Simulation summary

When CsRbPt3S4 [Fmm2] is calculated with r2SCAN meta-GGA, the calculated E_g is 1.7 eV. When TiZr3O8 [I4/mmm] is calculated with HSE06 hybrid DFT, the calculated E_g is 3.3 eV. Measurements on ZnTe (F-43m) find a band gap of 2.26 eV. We ran rev-vdW-DF2 on ZnTe [P63mc] and found that its calculated E_g is 1.3 eV. We ran GGA-PBE on a 2D sheet of BiSbSe3 and found that its calculated E_g is 0.7 eV.